DFT results

Compound	Symmetry	System	expt.	Theory	Remark	Result
YSi2	P6/mmm	(10-11) surface, 13.1 Å film	YSi2 (phase not stated): work function = 3.2 eV (thermionic emission)	DFT (r2SCAN)	-	work function 4.05 eV
WPd4	I4/m	(001) surface, 9.6 Å film	-	r²SCAN+SOC	-	work function 4.89 eV
Na5H4F	R-3m	neutral Na_i defect, 30-site supercell	-	r²SCAN+D4	-	calculated gap between filled and empty levels 0.000 eV
WFePt2	I4/mmm	(100) surface, 7.5 Å film	-	DFT (r2SCAN)	-	net moment 0.62 μB per atom
CaOCl	C2/m	2D slab, 2-layer slab	-	r²SCAN+D3(BJ)-ATM	-	hole mass (harmonic mean over directions) 1.752 m_e
W3Si5C8	Pm	Sn substituting for C (site 6 of 8), 1 in 16	-	hybrid DFT (HSE06)	doubtful: the cell isn't fully relaxed	density of states within about 0.4 eV of the Fermi level 0.165 states/eV per atom
BaAgBiSe3	P21/m	(010) surface, 6.4 Å film	-	SCAN+rVV10	-	calculated band gap 1.18 eV
HfCaN2	R-3m	-	-	SCAN+rVV10	doubtful: it includes the strain energy of another functional's geometry	energy of formation -1.92 eV per atom
CuSe2Cl	P21/c	2D slab, 5-layer slab	bulk CuSe2Cl (P21/c): band gap = 1.45 eV	HSE06+D3(BJ)	-	calculated band gap 1.57 eV
YRuP	P-62m	neutral Ru vacancy, 27-atom cell	-	DFT-PBEsol	-	density of states within about 0.4 eV of the Fermi level 0.355 states/eV per atom
Ta5Ru3	P4/mmm	Hf substituting for Ta (site 3 of 3), 1 in 20	-	DFT (r2SCAN)	-	density of states within about 0.4 eV of the Fermi level 0.850 states/eV per atom
Zr2Ge	I4/mcm	-	-	DFT (r2SCAN)	-	volume 20.0 Å³ per atom
scheelite-type barium tungsten oxide	I41/a	Mg_W defect, x_Mg = 12.5%	-	DFT (r2SCAN)	-	net spin moment of the cell 4 μB; largest spin moment on one atom 0.834 μB
BiAu	Fddd	-	-	PET-MAD-S 1.6 (machine-learned potential)	-	volume 24.8 Å³ per atom
Mn2SrF6	P-31m	-	-	PET-OMat-S (machine-learned potential)	-	shear modulus (Hill average) 23.37 GPa; Young's modulus (Hill average) 62.06 GPa; elastic constant C11 96.25 GPa; elastic constant C12 52.71 GPa; elastic constant C13 47.55 GPa; elastic constant C33 65.58 GPa
CaBSi	P-6m2	C substituting for B, 25% C	-	hybrid DFT (HSE06)	-	density of states within about 0.4 eV of the Fermi level 0.277 states/eV per atom